Experiment gives BaCl2 (Pnma) a static permittivity of 9.81 (298 K). With r2SCAN meta-GGA, we obtain for cubic barium dichloride a total (electronic + ionic) dielectric constant of 7.
Experiment gives Pb0.5Sn0.5Te (alloy, cubic rocksalt, Fm-3m) a highest zone-centre phonon of 41.13 cm⁻¹ (300 K, inelastic neutron scattering). With r²SCAN+rVV10, we obtain for SnPbTe₂ (No. 166) (remark: without LO-TO splitting) a highest-frequency Γ mode without LO–TO splitting of 111 cm^-1.
Calculations on AcTeSe (No. 129) with r2SCAN meta-GGA yield a ΔE_f of -1.9 eV atom⁻¹.
With r²SCAN+rVV10, we obtain for Pb₂PoSe (No. 166) a theoretical density of 9.00 g/cm^3, a ΔE vs. competing phases of 19 meV/atom and an E_coh of 3.32 eV atom⁻¹.